{"compound": "Gd₅NiPb₃", "space_group": "#193", "method": "r²SCAN", "total magnetic moment per atom [μ_B/atom]": 0.00}
{"compound": "Sr8Mn2As2O7", "space_group": "R-3m", "method": "r²SCAN", "cell volume per atom [Å³ per atom]": 18.5}
{"compound": "Li2CuGaP2", "space_group": "P-4m2", "method": "G0W0 with the Wannier-Mott model (from r²SCAN)", "remark": "with the Wannier-Mott model standing in for that equation", "calculated optical energy gap from BSE on top of G0W0 [eV]": 1.21}
{"compound": "barium zirconium selenide", "space_group": "#62", "method": "r²SCAN+rVV10", "E_f [eV atom⁻¹]": -1.94}
{"compound": "CaMgTe₂", "space_group": "#122", "method": "r²SCAN+rVV10", "E_f [eV atom⁻¹]": -1.30}
{"compound": "MnBr2", "space_group": "C2/m", "experiment": "MnBr2 (P-3m1): formation enthalpy -91 kcal/mol (298 K)", "method": "r²SCAN+U", "E_f [eV atom⁻¹]": -1.25}
{"compound": "CoMnS2", "space_group": "P3m1", "method": "r²SCAN+rVV10", "calculated density [g/cm^3]": 3.82, "energy relative to competing phases [meV/atom]": 35, "atomisation energy per atom [eV atom⁻¹]": 4.41}
{"compound": "U₄CN₃", "space_group": "#221", "method": "r²SCAN", "maximum atomic magnetic moment μ_max [μ_B]": 1.56, "saturation magnetisation μ_0M_s [T]": 0.00, "Fermi-level spin polarization magnitude [%]": 0.0, "ferromagnetic stabilization energy relative to the lowest competing magnetic order [meV per magnetic atom]": -25}
{"compound": "CdIn₄I₆", "space_group": "#128", "experiment": "volume 36.39 Å³/atom (diffraction)", "method": "r²SCAN+rVV10", "cell volume per atom [Å³ per atom]": 35.5}
{"compound": "Mn₅Pd₁₃Ge₂", "space_group": "#38", "method": "GGA-PBE", "maximum atomic magnetic moment μ_max [μ_B]": 4.06, "saturation magnetisation μ_0M_s [T]": 0.89, "Fermi-level spin polarization magnitude [%]": 44, "ferromagnetic stabilization energy relative to the lowest competing magnetic order [meV per magnetic atom]": 9.2}
{"compound": "RhTeI", "space_group": "#186", "method": "r²SCAN+rVV10", "calculated density [g/cm^3]": 7.13, "energy relative to competing phases [meV/atom]": 23, "atomisation energy per atom [eV atom⁻¹]": 3.66}
{"compound": "Cs2TlAsI6", "space_group": "Fm-3m", "method": "r²SCAN+rVV10", "calculated density [g/cm^3]": 4.88, "energy relative to competing phases [meV/atom]": 41, "atomisation energy per atom [eV atom⁻¹]": 2.51}
{"compound": "BaAl₂Te₄", "space_group": "#97", "method": "r²SCAN+rVV10", "calculated energy band gap [eV]": 1.92}
{"compound": "CaMgIn", "space_group": "Pnma", "method": "GGA-PBE", "calculated density [g/cm^3]": 3.56, "atomisation energy per atom [eV atom⁻¹]": 2.24, "density of states at the Fermi level [per eV per atom]": 0.58}
{"compound": "ScSbSe2S", "space_group": "Pnma", "method": "r²SCAN+rVV10", "calculated density [g/cm^3]": 4.69, "atomisation energy per atom [eV atom⁻¹]": 4.25}
{"compound": "Na2Bi2V3F17", "space_group": "P-1", "method": "r²SCAN+rVV10", "calculated energy band gap [eV]": 0.70}